{"formula": "CeMoO₃", "sg": "R3c", "xc": "r²SCANh", "band gap by r2SCANh [eV]": 2.62}
{"formula": "dimanganese trioxide", "sg": "C2/c", "xc": "r²SCANh", "band gap by r2SCANh [eV]": 1.83, "excess of the least direct gap over the band gap by r2SCANh [eV]": 0.10, "lab value": "Mn2O3 (ζ, perovskite, P-1): band gap 0.45 eV (direct)"}
{"formula": "lithium nickel dioxide", "sg": "P2₁/c", "xc": "r²SCANh", "band gap by r2SCANh [eV]": 1.50, "excess of the least direct gap over the band gap by r2SCANh [eV]": 0.44, "lab value": "LiNiO2 (R-3m): band gap 0.4 eV (powder)"}
{"formula": "FeHPO₄·H₂O", "sg": "P2₁", "xc": "r²SCANh", "band gap by r2SCANh [eV]": 3.10, "excess of the least direct gap over the band gap by r2SCANh [eV]": 0.00}
{"formula": "CrRuSbO₆", "sg": "P4₂nm", "xc": "r²SCANh", "band gap by r2SCANh [eV]": 1.65, "excess of the least direct gap over the band gap by r2SCANh [eV]": 0.02}
{"formula": "TlCuMnS₂", "sg": "Cc", "xc": "r²SCANh", "band gap by r2SCANh [eV]": 2.01}
{"formula": "MnTiI₄", "sg": "P-3m1", "xc": "r²SCANh", "band gap by r2SCANh [eV]": 1.99, "excess of the least direct gap over the band gap by r2SCANh [eV]": 0.10}
{"formula": "vanadium(IV) chloride", "sg": "P2/m", "xc": "r²SCANh", "band gap by r2SCANh [eV]": 2.05, "excess of the least direct gap over the band gap by r2SCANh [eV]": 0.13}
{"formula": "KCoIO₆", "sg": "P312", "xc": "r²SCANh", "band gap by r2SCANh [eV]": 2.26, "excess of the least direct gap over the band gap by r2SCANh [eV]": 0.00}
{"formula": "europous carbonate", "sg": "P2₁/m", "xc": "r²SCANh", "band gap by r2SCANh [eV]": 1.94, "excess of the least direct gap over the band gap by r2SCANh [eV]": 0.00}
{"formula": "iron(II) carbonate", "sg": "C2/c", "xc": "r²SCANh", "band gap by r2SCANh [eV]": 2.66}
{"formula": "CoTcCl₆", "sg": "R3", "xc": "r²SCANh", "band gap by r2SCANh [eV]": 2.53, "excess of the least direct gap over the band gap by r2SCANh [eV]": 0.01}